* Sr₂HfSe₄ (space group No. 55), in the Sr₂HfS₄ lattice: hybrid DFT (HSE06) calculated smallest direct gap 1.558 eV
* thortveitite (Sc2Si2O7) (space group C2/m), -0.5% uniaxial strain along [001]: rigid-ion Morse (force field) volume 11.6 Å³/atom; vs lab value: unstrained Sc2Si2O7 (C2/m): volume 11.47 Å³/atom (diffraction)
* MgSn₃ (space group No. 221): DFT (r2SCAN) (remark: doubtful) density of states within about 0.2 eV of the Fermi level 0.470 states/eV per atom, mean Fermi velocity 8.487 10⁵ m/s
* rhombohedral Ni₃C, uniaxial [112̄0] strain of +2%: DFT (r2SCAN) lattice constant a 4.544 Å, lattice constant c 12.74 Å, density 8.108 g/cm³, mean distance to the nearest neighbour 1.865 Å, shortest distance from Ni to its first shell of neighbours 1.864 Å, longest distance from Ni to its first shell of neighbours 1.877 Å; vs lab value: unstrained Ni3C (R-3c): a = 4.553, c = 12.92 Å; unstrained Ni3C (trigonal, R-3c): density 7.957 g/cm³